{"compound": "BaZrPt intermetallic", "space_group": "P4/nmm, #129", "method": "DFT-r2SCAN", "average Bader volume of Ba [Å^3]": 31.3, "average Bader volume of Zr [Å^3]": 17.0, "average Bader volume of Pt [Å^3]": 38.2}
{"compound": "barium lutetium indium sulfide (Ba2LuInS5)", "space_group": "Cmc2_1, #36", "method": "r2SCAN+rVV10", "average net Bader charge per Ba atom [e]": 1.49, "average net Bader charge per Lu atom [e]": 1.98, "average net Bader charge per In atom [e]": 1.30, "average net Bader charge per S atom [e]": -1.25}
{"compound": "magnesium tantalum nitride (MgTaN2)", "space_group": "I4_1/amd, #141", "method": "DFT-r2SCAN", "unscreened free-electron (Drude) plasma energy [eV]": 5.56, "minimum unscreened plasma energy over polarizations [eV]": 2.89, "lowest bulk plasmon energy [eV]": 2.40, "width of the transparency window above the plasmon [eV]": 0.15, "solar absorptivity of the opaque material [%]": 43, "visible light transmittance of a 10 nm film [%]": 70}
{"compound": "SrCaAg intermetallic", "space_group": "Pnma, #62", "method": "DFT-r2SCAN", "imaginary part of the dielectric constant due to interband transitions at 3 eV": 2.3, "imaginary part of the dielectric constant due to interband transitions at 5 eV": 2.6}
{"compound": "Rb2NaErF6", "space_group": "Fm-3m", "method": "r2SCAN shifted to the HSE06 gap", "remark": "4f levels left out", "n(0)": 1.44, "high-frequency dielectric constant": 2.06, "real part of the complex refractive index at 589 nm": 1.44, "constringence": 100, "energy at which direct absorption first reaches 1 per micrometre [eV]": 9.01, "theoretical onset energy in excess of the band gap Eg [eV]": 0.13}
{"compound": "potassium promethium plutonium telluride (K2PmPuTe4)", "space_group": "P2/m, #10", "method": "DFT-HSE06", "remark": "4f levels left out", "theoretical electronic band gap [eV]": 1.84}
{"compound": "NpSe2Br2", "space_group": "C2/m, #12", "method": "r2SCAN+rVV10", "effective mass mn* for electrons 2° away from [101] [m0]": 2.3, "effective electron mass in the b direction [m0]": 9.0, "effective mass mn* for electrons 3° away from [10−1] [m0]": 30}
{"compound": "Na2BaPbO4", "space_group": "I-42m", "method": "r2SCAN shifted to the HSE06 gap", "ordinary refractive index at 589 nm": 2.01, "RI at 589 nm (along c)": 2.00}
{"compound": "Zr2NbAu intermetallic", "space_group": "P4/mmm, #123", "method": "DFT-r2SCAN", "volume [Å³ per atom]": 20.0}
{"compound": "barium calcium bismuth sulfide (Ba2Ca2Bi2S)", "space_group": "I4/mmm, #139", "method": "r2SCAN+rVV10 shifted to the HSE06 gap", "ordinary refractive index at 589 nm": 3.99, "RI at 589 nm (along c)": 3.83}
{"compound": "Y(OH)2I", "space_group": "P2_1/m, #11", "method": "r2SCAN+rVV10", "mh* (∥ b) [m0]": 0.25, "effective mass of holes at 8° to the a-axis [m0]": 1.9, "hole mass 8° off the ab-plane normal [m0]": 5.4}
{"compound": "ZrSe2IBr", "space_group": "P-1, #2", "method": "r2SCAN+rVV10", "mh* (DOS) [m0]": 3.3, "VB effective density of states at room temperature [cm^-3]": 1.5e+20, "splitting of the top two valence bands [eV]": 0.24}
{"compound": "Sc3O3(PO4)", "space_group": "R3m, #160", "method": "r2SCAN with spin–orbit coupling", "SOC-induced valence-band spin splitting [meV]": 3, "CB spin splitting [meV]": 0.00}
{"compound": "MnRh2", "space_group": "Pnma", "method": "DFT-r2SCAN", "maximum local spin magnetic moment μ_spin within a sphere [μB]": 3.68, "energy change from the most favourable altermagnetic order to the most favourable competing order [meV per magnetic atom]": -102}
{"compound": "cerium thorium sulfide (CeTh3S8)", "space_group": "I4/mmm, #139", "method": "DFT-r2SCAN", "Vzz at the Ce nucleus [×10²¹ V/m²]": -0.087, "EFG asymmetry parameter η at the Ce site": 0.00, "Vzz at the S nucleus [×10²¹ V/m²]": 1.31, "EFG asymmetry parameter η at the S site": 0.12, "size of the S NMR quadrupolar coupling CQ [MHz]": 2.19, "highest ν_NQR(S) [MHz]": 1.10}
{"compound": "Na5SbS4Cl2", "space_group": "Amm2, #38", "method": "r2SCAN+rVV10", "n-type DOS effective mass [m0]": 1.5, "NC (300 K) [cm^-3]": 4.7e+19, "energy separation to the next conduction band [eV]": 1.84, "hole effective mass [m0]": 2.3, "mh* (DOS) [m0]": 3.0, "VB effective density of states at room temperature [cm^-3]": 1.3e+20}
{"compound": "lithium magnesium platinum oxide (Li2MgPt2O6)", "space_group": "C2/m, #12", "method": "DFT-r2SCAN", "NN Pt–O separation [Å]": 2.01, "NN Mg–O separation [Å]": 2.02, "NN Li–O separation [Å]": 2.11}
{"compound": "InGa2Al", "space_group": "P4/mmm", "method": "DFT-r2SCAN", "L* value": 97, "CIELAB a*": 0.00, "CIE b*": 0.00, "colour coordinate C* (CIELAB)": 0.00}
{"compound": "NbV3Cr4 intermetallic", "space_group": "P4/mmm, #123", "method": "DFT-r2SCAN", "unscreened free-electron (Drude) plasma energy [eV]": 5.66, "minimum unscreened plasma energy over polarizations [eV]": 5.57, "lowest bulk plasmon energy [eV]": 10.46, "solar absorptivity of the opaque material [%]": 42, "visible light transmittance of a 10 nm film [%]": 14, "hyperbolic bandwidth [eV]": 0.00}
{"compound": "C6H6Au2N4Sn", "space_group": "C2/c, #15", "method": "r2SCAN+rVV10 shifted to the HSE06 gap", "n(0)": 1.87, "high-frequency dielectric constant": 3.49, "real part of the complex refractive index at 589 nm": 1.98, "long-wavelength birefringence": 0.177, "refractive-index anisotropy at 589 nm": 0.243, "constringence": 6.1}
{"compound": "Ba2Cu5Zn5 intermetallic", "space_group": "Pmmm, #47", "method": "DFT-r2SCAN", "electronic density of states at the Fermi level N(EF) [per eV per atom]": 0.47}
{"compound": "LaRhZn2 intermetallic", "space_group": "Pmmn, #59", "method": "DFT-r2SCAN", "volume [Å³ per atom]": 19.4}
{"compound": "Ca2SbAt", "space_group": "R-3m", "method": "r2SCAN+rVV10", "formation energy per atom [eV/atom]": -1.38}
{"compound": "ordered inverse spinel MgGa2O4", "space_group": "P4_122, #91", "method": "r2SCAN with spin–orbit coupling", "electronic band gap at the r2SCAN+SOC level [eV]": 3.68}
{"compound": "manganese sulfide (MnS2)", "space_group": "Pnnm, #58", "experiment": "MnS2 (Pa-3): band gap 2.0 eV (approximate value quoted from Zhou et al.)", "method": "DFT-HSE06", "theoretical electronic band gap [eV]": 0.00}
{"compound": "NbRuRhPt", "space_group": "Pmmm", "system": "99Ru Mössbauer spectrum", "method": "DFT-r2SCAN", "Ru isomer shift relative to Ru metal [mm/s]": -0.15, "eQV_zz(Ru) [mm/s]": -0.27, "Vzz at the Ru nucleus [×10²¹ V/m²]": -3.50, "EFG asymmetry parameter η at the Ru site": 0.03}
{"compound": "strontium nickel germanide (Sr2Ni3Ge2)", "space_group": "Pmma, #51", "method": "DFT-r2SCAN", "n(Ni 3d) per atom summed over filled states": 9.0, "occupied Ni 3d band centre relative to EF [eV]": -1.78, "n(Ge 4s) per atom summed over filled states": 1.6, "occupied Ge 4s band centre relative to EF [eV]": -8.93, "n(Ge 4p) per atom summed over filled states": 3.6, "occupied Ge 4p band centre relative to EF [eV]": -2.90}
{"compound": "hafnium gold indium nitride (Hf4AuInN2)", "space_group": "P-6m2, #187", "method": "DFT-r2SCAN", "hyperbolic bandwidth [eV]": 0.00, "mean imaginary part of the interband dielectric function from 800 to 2500 nm": 31}
{"compound": "Sr6Rh2Au intermetallic", "space_group": "P-31m, #162", "method": "DFT-r2SCAN", "L* value": 76, "CIELAB a*": 1, "CIE b*": 4, "colour coordinate C* (CIELAB)": 4}
{"compound": "bastnäsite (Ce(CO3)F)", "experiment": "density 4.948 g/cm³ (bastnaesite)", "method": "r2SCAN+U", "formation energy relative to the convex hull [meV per atom]": 0.0, "D_calc [g/cm3]": 5.09}
{"compound": "La3RuAu2 intermetallic", "space_group": "Cmmm, #65", "method": "DFT-r2SCAN", "shear modulus G [GPa]": 10.8, "elastic modulus (E) [GPa]": 31.0, "negative ratio of transverse to axial strain": 0.43, "D_calc [g/cm3]": 9.94, "bulk modulus [GPa]": 73.2, "universal elastic anisotropy index": 3.0}
{"compound": "indium rhodium bromide (InRhBr6)", "space_group": "C2, #5", "method": "r2SCAN+rVV10", "average net Bader charge per In atom [e]": 1.50, "average net Bader charge per Rh atom [e]": 0.73, "average net Bader charge per Br atom [e]": -0.37}